{"compound": "scheelite-type strontium tungstate(001)", "system": "11.8 Å film", "method": "DFT (PBEsol)", "γ_surf [J/m²]": 0.47}
{"compound": "SnZnMgO4", "space_group": "Imma", "method": "rigid-ion Morse (force field)", "Debye temperature derived from elastic moduli [K]": 439.8}
{"compound": "tetragonal lanthanum dicarbide(110)", "space_group": "I4/mmm", "system": "8.3 Å film", "method": "DFT (PBEsol)", "mean nearest-neighbour distance [Å]": 1.738, "height difference between the highest and lowest nuclei in the film [Å]": 5.598, "shortest interatomic distance d_min [Å]": 1.287}
{"compound": "Re2SbS2", "space_group": "P21/m", "method": "DFT (PBEsol)", "DOS near E_F (about ±0.4 eV) [states/eV per atom]": 0.481}
{"compound": "chalcopyrite copper gallium diselenide", "space_group": "I-42d", "system": "germanium at the gallium position (Ge_Ga), 1 in 8", "method": "MACE-MPA-0+D3(BJ) (machine-learned potential)", "substitution energy E_sub [eV]": 1.32}
{"compound": "CuAl2 (copper dialuminide)", "space_group": "Cmmm", "system": "(010) facet, 5.8 Å film", "method": "DFT (PBEsol)", "γ_surf [J/m²]": 1.27}
{"compound": "BN (boron nitride)", "space_group": "F-43m", "system": "(110) facet, 16.7 Å film", "method": "DFT (PBE)", "ionization potential (IP) [eV]": 6.70}
{"compound": "Zr2CN", "space_group": "R-3m", "system": "sulfur at the nitrogen position (S_N), 1 in 7", "method": "DFT (PBEsol)", "lattice parameter along the a axis [Å]": 3.295, "c [Å]": 16.18, "mean dopant-site bond length (CN = 6) [Å]": 2.474, "volume change per atom [%]": 3.114}
{"compound": "InAlSc4N6", "space_group": "C2/m", "system": "neutral fluorine interstitial (F_i), 48-atom cell", "method": "DFT (LDA)", "theoretical HOMO-LUMO gap [eV]": 0.200}
{"compound": "FeSb2 (iron diantimonide)", "system": "(010) slab, about 13 Å thick, with Sn for the outermost Sb", "method": "DFT (PBEsol)", "remark": "doubtful", "DOS near E_F (about ±0.2 eV) [states/eV per atom]": 0.622, "near-E_F spin polarization [%]": -25.20, "highest spin magnetic moment among all atomic sites [Bohr magnetons]": 1.474}
{"compound": "Ni2SbAs", "space_group": "P-6m2", "system": "(11-20) surface, 9.4 Å film", "method": "DFT (PBEsol)", "DOS near E_F (about ±0.2 eV) [states/eV per atom]": 0.621}
{"compound": "SnHf2SiO8", "space_group": "I-4m2", "system": "neutral hafnium vacancy (V_Hf) (8-fold site), 24-atom cell, from the pure elements", "method": "DFT (PBE)", "E_form [eV]": 17.29}
{"compound": "Zn2PBr", "space_group": "R3m", "system": "two-dimensional structure, 2 layers", "method": "rVV10", "EA [eV]": 4.27}
{"compound": "ordered Hf0.5Zr0.5O2", "space_group": "Pmmm", "method": "SevenNet-0 (machine-learned potential)", "mean atomic volume [Å3/atom]": 13.0}
{"compound": "TiO2", "space_group": "Pnma", "system": "(010) surface, 3.8 Å film", "experiment": "bulk TiO2 (anatase, I41/amd): band gap 3.2 eV (bulk)", "method": "hybrid DFT (HSE06)", "theoretical band gap E_g [eV]": 5.17}
{"compound": "PbSnI4", "space_group": "P2/m", "method": "PBE+D3(BJ)", "mean atomic volume [Å3/atom]": 41.0}
{"compound": "AgCuO", "space_group": "P4322", "system": "(100) surface, 13.2 Å film", "method": "HSEsol", "theoretical band gap E_g [eV]": 0.77}
{"compound": "CrNaSe2", "system": "(11-20) slab, about 8 Å thick (on the ordered crystal's own axes), with Hg for the outermost Na", "method": "hybrid DFT (HSE06)", "ionization potential (IP) [eV]": 5.85}
{"compound": "InNbTiC(11-20)", "space_group": "P-6m2", "system": "7.9 Å film", "method": "DFT (r2SCAN)", "vacuum work function [eV]": 3.60}
{"compound": "hieratite (potassium hexafluorosilicate)", "system": "neutral potassium vacancy (V_K), 36-atom cell", "experiment": "undoped K2SiF6 (Fm-3m): optical gap 9.6 eV (powder, 7.3 K, exciton peak in synchrotron VUV luminescence excitation spectrum)", "method": "DFT (LDA)", "theoretical largest gap near E_F [eV]": 7.496, "theoretical HOMO-LUMO gap [eV]": 0.000}
{"compound": "In4TeSeS2", "space_group": "Pm", "system": "two-dimensional structure, 1 layer", "method": "rev-vdW-DF2", "theoretical minimum direct energy gap [eV]": 1.072}
{"compound": "BiSbSe2Te", "space_group": "R3m", "experiment": "BiSbSe2Te (alloy, R-3m): band gap 0.16 eV (300 K, onset of infrared transmittance)", "method": "hybrid DFT (HSE06)", "theoretical band gap E_g [eV]": 0.94}
{"compound": "Cu2GeSe4", "space_group": "I-42m", "method": "DFT (LDA)", "remark": "doubtful: it includes the strain energy of another functional's geometry", "E_form [eV atom⁻¹]": -0.14}
{"compound": "BaSO3 (barium sulfite)", "space_group": "P21/m", "experiment": "density 4.44 g/cm³", "method": "DFT (PBEsol)", "lattice parameter along the a axis [Å]": 4.616, "cell parameter along the b axis [Å]": 5.456, "c [Å]": 6.574, "theoretical density [g/cm^3]": 4.537, "mean nearest-neighbour distance [Å]": 1.785, "lattice angle β of the conventional cell [degrees]": 106.0}
{"compound": "BiSb (bismuth antimonide)", "system": "(11-20) slab, about 9 Å thick, with As for the outermost Sb", "method": "DFT (PBE)", "mean nearest-neighbour distance [Å]": 2.839, "height difference Δz between the highest and lowest atoms [Å]": 6.498, "nearest-neighbour distance from a substitution site to the rest of the slab [Å]": 2.743}
{"compound": "tetragonal germanium dioxide", "experiment": "band gap 4.68 eV (rutile, 10 K, optical absorption)", "method": "r²SCAN+D3(BJ)-ATM", "theoretical minimum direct energy gap [eV]": 2.579}
{"compound": "ordered Sr0.375Ca0.625", "space_group": "I4/mmm", "method": "SevenNet-l3i5 (machine-learned potential)", "E_form [eV atom⁻¹]": 0.02}
{"compound": "AlCr4CuTe8", "space_group": "I-4m2", "method": "DFT (PBE)", "lattice parameter along the a axis [Å]": 8.049, "c [Å]": 11.37}
{"compound": "ZrO2 (zirconia)", "space_group": "Pca21", "system": "(100) facet, 7.9 Å film", "experiment": "bulk ZrO2 (phase not stated): band gap 5.68 eV", "method": "PBE0@PBE", "theoretical band gap E_g [eV]": 6.24}
{"compound": "W3Ge2Si4(100)", "space_group": "C2/m", "system": "11.8 Å film", "method": "DFT (LDA)", "vacuum work function [eV]": 4.90}
{"compound": "Si3Ge2Sn", "space_group": "P3m1", "system": "P substituting for Ge (next to 4 Si), under +1% of biaxial strain in the (0001) plane (on the ordered crystal's own axes), 1 in 8", "method": "DFT (PBEsol)", "lattice parameter along the a axis [Å]": 4.066, "c [Å]": 9.692, "mean dopant-site bond length (CN = 4) [Å]": 2.382, "volume change per atom [%]": -1.204}
{"compound": "HfSnSe4", "space_group": "C2/m", "method": "PBE+D3(BJ)", "average layer-to-layer distance [Å]": 6.013}